Simulation summary

Within DFT (r2SCAN), orthorhombic Cr3Rh5 (Amm2) (remark: doubtful) is found to have a volume per atom of 13.7 Å^3/atom. Within DFT-PBEsol, monoclinic SnSeTe (C2/m) is found to have a volume per atom of 27.4 Å^3/atom. Within PET-MAD-S 1.6 (machine-learned potential), orthorhombic Pd8CuSi2 (Immm) is found to have a volume per atom of 14.4 Å^3/atom. Within DFT-PBEsol, monoclinic Fe4NiIn2 (C2/m) is found to have a volume per atom of 13.4 Å^3/atom. monoclinic CoRhTe2Br2 (Pm) was studied in LDA+U, where its volume per atom equals 23.0 Å^3/atom. Within DFT (r2SCAN), monoclinic VCo2 (C2/m) (remark: doubtful) is found to have a volume per atom of 11.5 Å^3/atom. Within DFT (r2SCAN), monoclinic Lu4Te3SO3 (C2) is found to have a volume per atom of 21.4 Å^3/atom. Within SevenNet-l3i5 (machine-learned potential), V3Ag4 (Fmmm) (remark: doubtful: the cells may differ in a second way, such as a distortion that only some of them made, so their differences needn't come from the stated change) is found to have a volume per atom of 15.7 Å^3/atom. Within DFT-PBEsol, Ca4Pt3 (R-3m) is found to have a volume per atom of 23.1 Å^3/atom. Within MACE-MPA-0 (machine-learned potential), cubic ScTiCo2 (Fm-3m) is found to have a volume per atom of 14.2 Å^3/atom. Within DFT (r2SCAN), monoclinic NiRhCo8Pt (Cm) is found to have a volume per atom of 11.6 Å^3/atom. tetragonal Ba4SnS5 (I4/m) was studied in vdW-DF2, where its volume per atom equals 34.1 Å^3/atom. monoclinic InGa4As4Sb (Cm) was studied in PET-OMat-S (machine-learned potential), where its volume per atom equals 26.1 Å^3/atom. Experiment gives MoB (I41/amd) a volume of 10.23 Å³/atom (diffraction). monoclinic molybdenum monoboride (P2_1/m) was studied in PET-OMat-S (machine-learned potential), where its volume per atom equals 10.4 Å^3/atom. Al2MnWO8 (Cmmm) was studied in DFT-PBEsol, where its volume per atom equals 9.6 Å^3/atom. monoclinic W2Mo3S5Se5 (Cm) was studied in r2SCAN+D3(BJ), where its volume per atom equals 19.3 Å^3/atom.